Computed values

* monoclinic RbNbO<sub>3</sub> (space group C2/m): r²SCAN density ρ 4.51 g/cm3, decomposition energy ΔE<sub>d</sub> (compound minus competing phases) 15 meV per atom, atomization energy per atom 5.85 eV per atom
* PbBe2(PO4)2 (space group P21/c): r²SCAN+rVV10 density ρ 4.59 g/cm3, decomposition energy ΔE<sub>d</sub> (compound minus competing phases) -51 meV per atom, atomization energy per atom 5.72 eV per atom [measured: density = 4.504 g/cm³ (hurlbutite type, calculated from X-ray cell, X-ray diffraction)]
* antiperovskite Nd<sub>3</sub>InN: PBEsol, at 300 K with vibrations PBEsol volume at room temperature including vibrational effects 24.80 Å^3/atom [measured: volume = 24.70 Å³/atom (diffraction)]
* half-Heusler VNiSb: r²SCAN density ρ 7.61 g/cm3, decomposition energy ΔE<sub>d</sub> (compound minus competing phases) 36 meV per atom, atomization energy per atom 4.18 eV per atom, DOS(E<sub>F</sub>) 0.59 per eV per atom
* Ba3N4 (space group C2): r²SCAN+rVV10 (remark: the magnetic order is undecided) net magnetization 0.00 Bohr magnetons per atom
* orthorhombic Ba<sub>2</sub>ZnAs<sub>2</sub> (space group Ibam): r²SCAN with independent particles and r²SCAN's gap independent-particle electronic dielectric constant 9.73, variation of the optical absorption onset with polarisation 0.13 eV
* monoclinic CoAlV<sub>2</sub>O<sub>8</sub> (space group Pm): GGA-PBE ΔE<sub>f</sub> -2.08 eV per atom
* tetragonal K<sub>2</sub>Na(BF<sub>4</sub>)F<sub>2</sub> (space group I-42m): r²SCAN calculated band gap 6.55 eV
* orthorhombic Li<sub>3</sub>H<sub>2</sub>F (space group Cmc2<sub>1</sub>): r²SCAN volume 9.8 Å^3/atom
* cubic LiBiS<sub>2</sub> (space group Fd-3m): r²SCAN+D4, averaged at 300 K mean hole effective mass m<sub>h</sub>* 1.49 m₀
* monoclinic Bi(TeO<sub>3</sub>)F (space group P2<sub>1</sub>): r²SCAN+D4 ΔE<sub>f</sub> -1.55 eV per atom
* hexagonal ScNiPH (space group P-6m2): r²SCAN volume 11.3 Å^3/atom
* cubic Na<sub>3</sub>NbO<sub>4</sub> (space group I-43m): r²SCAN volume 13.2 Å^3/atom [measured: Na3NbO4 (C2/m): volume = 12.16 Å³/atom (20 K, diffraction)]
* orthorhombic KCuZrTe<sub>3</sub> (space group Cmcm), temperature: 300, doping: 20: scattering in proportion to the density of states in r²SCAN with spin-orbit coupling thermoelectric power for 10²⁰ electrons/cm³ at room temperature assuming a relaxation time inversely proportional to the density of states -8 uV/K, thermoelectric power for 10²⁰ holes/cm³ at room temperature in the DOS scattering model 72 uV/K
* tetragonal In<sub>2</sub>ZrBr<sub>6</sub> (space group P4/mnc): an independent-particle absorption spectrum (r²SCAN+rVV10, shifted to HSE06's gap) independent-particle electronic dielectric constant 5.04, static birefringence Δn (IPA) 0.013, long-wavelength refractive index (IPA) 2.24, V-number 10.3, variation of the optical absorption onset with polarisation 0.29 eV, calculated blueshift of the optical absorption onset from the electronic band gap 0.25 eV
* hexagonal BaPdTe (space group P-6m2): a constant relaxation time in r²SCAN with spin-orbit coupling intrinsic (undoped) thermoelectric power at 600 K 13 uV/K, constant-relaxation-time thermoelectric power for 10²⁰ electrons/cm³ at 600 K -170 uV/K, Seebeck coefficient at 600 K and a hole concentration of 10²⁰ cm⁻³ in the constant relaxation time approximation 108 uV/K
* CsTa(PO4)2 (space group #147): r²SCAN+rVV10 volume 16.1 Å^3/atom
* AgAsS2 (space group Cmc21): r²SCAN+rVV10 ΔE<sub>f</sub> -0.10 eV per atom
* ReZn (space group P-6m2): linear response in PBEsol λ 0.67
* Sc2Se3 (space group Immm): r²SCAN, of the electrons alone, at long wavelengths refractive index n 2.936, optical anisotropy Δn 0.207
* Na2CuAs (space group Cmcm): r²SCAN+rVV10 density ρ 3.76 g/cm3, atomization energy per atom 2.81 eV per atom
* BaCu2SnS4 (space group P3121): r²SCAN volume 23.1 Å^3/atom
* rhombohedral AlTeBr<sub>3</sub>Cl<sub>4</sub> (space group R3): r²SCAN+D4 net magnetization 0.00 Bohr magnetons per atom
* HfTiCF2 (space group P3m1): r²SCAN+rVV10 volume 12.0 Å^3/atom